Calculated properties

Formula & Space group & Case & Method & Result & experimental value \\
\hline
Sc2(HPO3)3 & P63/m & - & r²SCAN & mass density 2.34 g/cm3; decomposition energy (negative if stable) 8 meV atom⁻¹; cohesive energy per atom 5.41 eV atom⁻¹ & - \\
HgSnF6 & R-3 & - & r²SCAN & mass density 5.92 g/cm3; decomposition energy (negative if stable) -32 meV atom⁻¹; cohesive energy per atom 3.42 eV atom⁻¹ & - \\
K6CdTe4 & P6_3mc & - & r2SCAN+rVV10 & average volume per atom 39.3 A^3/atom & - \\
half-Heusler ScPtSb & - & - & HSE06 & calculated VBM–CBM gap 0.95 eV & - \\
chalcopyrite magnesium silicon arsenide & - & - & an optimally tuned hybrid (PBE-based, with a spin-orbit correction) & min. direct gap minus E_g (optimally tuned hybrid DFT) 0.00 eV & - \\
Li3Pd & Fm-3m & - & r²SCAN & average volume per atom 14.5 A^3/atom & volume = 14.80 Å³/atom (diffraction) \\
KTlTe3 & Cc & - & r2SCAN+rVV10 & average volume per atom 34.3 A^3/atom & - \\
KNbB2O6 & Pmn2_1 & nonmagnetic calculation & r2SCAN+rVV10 & enthalpy of formation -2.72 eV atom⁻¹ & - \\
La2C2I & P3_121 & - & r²SCAN & intermediate-to-minimum plasma frequency ratio 14.2 & - \\
α-ZrNI & Pmmn & - & r2SCAN+rVV10 & lowest zone-center optical phonon frequency 40 cm^-1; highest zone-centre phonon wavenumber with the longitudinal-optical (LO) correction 669 cm^-1; mean polar phonon frequency 155 cm^-1 & - \\
Y6C2I7 & C2/m & - & r2SCAN+rVV10 & enthalpy of formation -1.30 eV atom⁻¹ & - \\
MnCl3 (manganese(III) chloride) & Cc & - & r2SCAN+rVV10 & mass density 3.02 g/cm3; decomposition energy (negative if stable) 36 meV atom⁻¹; cohesive energy per atom 3.23 eV atom⁻¹ & - \\
SrHBr (strontium hydride bromide) & P4/nmm & - & r²SCAN & mass density 4.28 g/cm3; decomposition energy (negative if stable) -46 meV atom⁻¹; cohesive energy per atom 3.43 eV atom⁻¹ & density = 4.24 g/cm³ (PbFCl type) \\
Mg2Pt & P4/nmm & - & r²SCAN & planar-surface α_s 29 %; −ε_1/ε_2 at 800 nm 0.52; reflectance at 800 nm 69 %; visible light transmittance of a film 10 nm thick 26 %; polarization contrast in reflectance at 800 nm 3 points; median-to-maximum ratio of the plasma frequencies along the three principal axes 1 & - \\
tetragonal BiOCl & P4/nmm & - & r2SCAN+D3 & mass density 7.75 g/cm3 & density = 7.72 g/cm³ (tetragonal, 298 K) \\
InGaO3 & R3c & - & a calculation of effective masses (r2SCAN on HSE06's structure, without spin-orbit coupling) & average effective mass of holes 2.41 m_0; DOS effective mass of electrons m_de 0.22 m_0; m*_e along the lightest axis 0.22 m_0; effective electron mass m_n* in the direction of largest mass 0.23 m_0; energy separation to the next conduction band at the CBM 3.53 eV; hole density-of-states effective mass 9.61 m_0 & - \\